Computed values

| Crystal | Space group | System | lab value | Method | Cell volume per atom [Å³/atom] |
|---|---|---|---|---|---|
| GeSi₃O₈ | Immm | at 4 GPa | - | MACE-MPA-0 (machine-learned potential) | 8.4 |
| HfSi4CGe4 | R3m | - | - | r2SCAN meta-GGA | 19.5 |
| HfSnO₄ | Pnc2 | - | - | DFT (PBEsol) | 12.0 |
| ZrTiSi₂ | Pmn2₁ | uniaxial [100] strain of -3% | - | PET-OMat-S (machine-learned potential) | 16.2 |
| NbMoCo | Ima2 | - | - | r2SCAN meta-GGA | 14.6 |
| NbW₆ | Fmmm | uniaxial [100] strain of -3% | - | DFT (PBEsol) | 15.7 |
| Cu2O | Pn-3m | -1.5% uniaxial strain along [111] | unstrained Cu2O (Pn-3m): volume 12.96 Å³/atom (diffraction) | DFT (PBE) | 13.3 |
| β-tridymite SiO2 | P63/mmc | -2.4% biaxial strain in the (0001) plane | unstrained SiO2 (P63/mmc): volume 15.23 Å³/atom (diffraction) | non-SCC DFTB (tight binding) | 15.8 |